First-principles data

| Compound | Space group | System | Functional | Remark | Result | measured |
|---|---|---|---|---|---|---|
| Zr3AsTe3 | P6_3/m, hexagonal | - | r2SCAN+rVV10 | - | net magnetic moment μ 0.00 μ_B/atom | - |
| (100)-oriented HfRhBi surface | F-43m, cubic | - | the study of adsorption in HSE06 (starting from r2SCAN's structures) | - | H adsorption energy (HSE06) -0.28 eV; E_ads of CO (HSE06) -1.529 eV; HSE06 adsorption energy difference E_ads(H) − E_ads(CO) 1.25 eV | - |
| (100)-oriented Ga4V2O9 surface | C2/m, monoclinic | - | the study of adsorption in HSE06+D4 (starting from r2SCAN's structures) | - | ΔE_ads(H2O) at the HSE06-D4 level -0.83 eV; ΔE_ads(NH3) at the HSE06-D4 level -1.17 eV; H2O adsorption energy minus NH3 adsorption energy using HSE06 with Grimme's D4 dispersion correction 0.34 eV | - |
| TbTiSi | P4/nmm, tetragonal | - | r2SCAN meta-GGA | 4f moments left out | maximum local magnetic moment 0.69 μB; J_s 0.04 T; unsigned degree of spin polarisation at E_F 19 %; energy of the lowest non-ferromagnetic order relative to the ferromagnetic state -5 meV per magnetic atom | ordered moment = 8.5 μB (for Tb, 2 K, neutron powder diffraction) |
| (110)-oriented CuZn2GaS4 surface | I-4, tetragonal | - | r2SCAN meta-GGA | - | surface energy 0.68 J m-2 | - |
| 10H-ZnS | - | - | r2SCAN meta-GGA | - | calculated density 4.13 g/cm3; formation energy with respect to competing phases -599 meV/atom; cohesive energy of the solid 3.19 eV/atom | ZnS (hexagonal, P63mc): density = 4.09 g/cm³; ZnS (β, F-43m): cohesive energy = 3.17 eV per atom (298 K) |
| Tb3NbO7 | C222_1, orthorhombic | - | r2SCAN meta-GGA | - | shear modulus G 84 GPa; Young's modulus of elasticity 213 GPa | - |
| CaZnAl3 | I4mm | - | r2SCAN meta-GGA | - | E_form -0.31 eV/atom | - |
| CuCd2AlTe4 | I-42m, tetragonal | - | r2SCAN meta-GGA | - | net magnetic moment μ 0.00 μ_B/atom | - |
| (110)-oriented ScRh4In3 surface | Im-3m, cubic | - | r2SCAN meta-GGA | - | surface energy 1.41 J m-2 | - |
| (100)-oriented BaCu2O2 surface | I4_1/amd, tetragonal | - | r2SCAN+rVV10 | may be polar | surface energy 1.01 J m-2 | - |
| Ca5DyFeTi5Si6O30 | P1, triclinic | neutral O vacancy (VO), O-rich | r2SCAN+U | - | E_form 4.03 eV | - |
| PdAlO2 | R-3m | - | r2SCAN meta-GGA | - | net magnetic moment μ 0.00 μ_B/atom | - |
| Ba2InIrO6 | P-3m1 | - | r2SCAN meta-GGA | - | volume 14.5 Å^3/atom | volume = 14.56 Å³/atom (diffraction) |
| Sc5Si2Te2 | Cmce, orthorhombic | - | r2SCAN meta-GGA | - | shear modulus G 48 GPa; Young's modulus of elasticity 119 GPa | - |
| Ga3AlN4 | Pm | Ca on Al's site | r2SCAN, against HSE06's band edges | - | acceptor ionisation energy (E_A − E_V) 0.90 eV; trap depth of the deepest defect level, relative to the nearest band edge 0.90 eV | - |
| Pt2Te | P63/mmc | - | r2SCAN meta-GGA | - | calculated E_gap 0.00 eV | - |
| ScRhSb | F-43m, cubic | - | r2SCAN meta-GGA | - | shear modulus G 48 GPa; Young's modulus of elasticity 126 GPa | - |
| (100)-oriented BaPtGe3 surface | I4mm, tetragonal | - | r2SCAN meta-GGA | - | surface energy 0.77 J m-2 | - |
| rhodochrosite (MnCO3) | R-3c, rhombohedral | - | r2SCAN+U+rVV10 | - | compression modulus 115 GPa | bulk modulus = 107 GPa |
| Y5Si2Sb2 | Cmce, orthorhombic | - | r2SCAN meta-GGA | - | calculated density 5.26 g/cm3; formation energy with respect to competing phases -8 meV/atom; cohesive energy of the solid 4.97 eV/atom; density of states at the Fermi energy 0.69 per eV per atom | - |
| BaSn2 | P-3m1, trigonal | - | r2SCAN+rVV10 | - | degree of elongation of the equilibrium particle shape 1.08; Wulff shape flatness 1; Wulff area fraction of the main facet family 34 %; area-averaged γ of the equilibrium crystal shape (ECS) 0.642 J m-2; nanoparticle formation energy (size 5 nm) -0.549 eV/atom; particle sphericity from the Wulff construction 0.95 | - |
| (221)-oriented TiRh2Cu surface | P4/mmm, tetragonal | - | r2SCAN+rVV10 | - | surface energy 2.68 J m-2 | - |
| BaCdSbF | P4/nmm, tetragonal | - | r2SCAN+rVV10 | - | calculated smallest valence-to-conduction band separation at the same k-point 0.56 eV | - |